[GGA-PBEsol] CuAlTe2 (space group Fdd2): volume = 26.9 Å^3/atom
[r2SCAN+SOC] orthorhombic BaSrHfS4 (space group Cmmm, orthorhombic): volume = 26.7 Å^3/atom
[r²SCAN] triclinic Ba3PbW2O6F8 (space group P1, triclinic): volume = 15.5 Å^3/atom
[GGA-PBEsol] trigonal RaMnTeO6 (space group P312, trigonal), at 6 GPa: volume = 14.2 Å^3/atom
[GGA-PBEsol] rhombohedral GeSi8C (space group R3m, rhombohedral), -1.5% uniaxial strain along [11-20]: volume = 18.2 Å^3/atom
[rVV10] monoclinic CCl3F3Si (space group C2/m, monoclinic), +2.4% uniaxial strain along [100]: volume = 20.4 Å^3/atom; vs lab value: unstrained CCl3F3Si (C2/m): volume = 21.24 Å³/atom (diffraction)
[PET-OMat-S (machine-learned potential)] orthorhombic LaCoH5 (space group Immm, orthorhombic), at 4 GPa: volume = 8.4 Å^3/atom
[MACE-MPA-0 (machine-learned potential)] V4Cd5O12 (space group C2/c): volume = 13.1 Å^3/atom
[MACE-MPA-0 (machine-learned potential)] orthorhombic Ba3CdO4 (space group Cmmm, orthorhombic): volume = 20.2 Å^3/atom
[BEEF-vdW] Cu7Ag (space group Fm-3m): volume = 13.2 Å^3/atom
[r²SCAN] trigonal Hf3Si2N (space group P-3m1, trigonal) (remark: doubtful: it relaxed to a cell whose proportions differ from the given one's by over 8%): volume = 16.3 Å^3/atom
[GGA-PBEsol] Ti7Bi (space group I4/mmm), +1.5% biaxial strain in the (110) plane: volume = 18.0 Å^3/atom
[r2SCAN+rVV10] monoclinic ZnHgTe2 (space group P21/m, monoclinic): volume = 31.3 Å^3/atom
[rVV10] triclinic C2H8ClNOGe (space group P-1, triclinic), at 4.5 GPa: volume = 8.7 Å^3/atom
[r²SCAN] orthorhombic AgAuGa2Se4 (space group Fmm2, orthorhombic): volume = 24.7 Å^3/atom
[r²SCAN] Ni7AlGe2 (space group I4/mmm), +1.5% biaxial strain in the (001) plane: volume = 12.4 Å^3/atom
[optPBE-vdW] tetragonal PbZnS2 (space group I-42d, tetragonal): volume = 24.6 Å^3/atom
[r²SCAN] hexagonal Zr6FeGaSn (space group P-6, hexagonal): volume = 20.6 Å^3/atom
[r2SCAN+D3(BJ)] monoclinic C26H20N2O4Te4 (space group C2/c, monoclinic): volume = 12.2 Å^3/atom
[rVV10] C20H8N2S4 (space group P21/c), at 2 GPa: volume = 10.6 Å^3/atom; vs lab value: C20H8N2S4 (P21/c) at ambient pressure: volume = 11.75 Å³/atom (173 K, diffraction)
[r²SCAN] monoclinic scandium digermanide (space group C2/m, monoclinic): volume = 20.2 Å^3/atom
[rVV10] orthorhombic CoC4N2H4F2 (space group Cmmm, orthorhombic) (remark: not the ground state): volume = 9.6 Å^3/atom
[r²SCAN] BaCaIr3Rh (space group R-3m): volume = 19.1 Å^3/atom
[GGA-PBEsol] orthorhombic TiHf2TaO8 (space group C222, orthorhombic) (remark: not the ground state): volume = 13.1 Å^3/atom
[GGA-PBEsol] tetragonal NbV4Pd5 (space group P4/mmm, tetragonal): volume = 14.1 Å^3/atom
[r²SCAN] monoclinic LiGaSnSe4 (space group C2, monoclinic): volume = 26.7 Å^3/atom
[HSE] orthorhombic V5Pb (space group Cmmm, orthorhombic): volume = 14.6 Å^3/atom
[HSE] TaAgCu4 (space group F-43m): volume = 13.4 Å^3/atom
[GGA-PBEsol] monoclinic Mn5Fe (space group Cm, monoclinic): volume = 10.2 Å^3/atom
[rigid-ion Morse (force field)] rhombohedral magnesium aluminum oxide (space group R3m, rhombohedral), -1.2% uniaxial strain along [11-20]: volume = 9.3 Å^3/atom; vs lab value: unstrained MgAl2O4 (Fd-3m): volume = 9.42 Å³/atom (diffraction)
[r²SCAN] 2H-zinc(II) selenide, +1.5% uniaxial strain along [11-20]: volume = 22.9 Å^3/atom; vs lab value: unstrained ZnSe (P63mc): volume = 22.39 Å³/atom (diffraction)
[PET-OMat-S (machine-learned potential)] monoclinic Pd4Cu3Sn2 (space group C2/m, monoclinic): volume = 15.4 Å^3/atom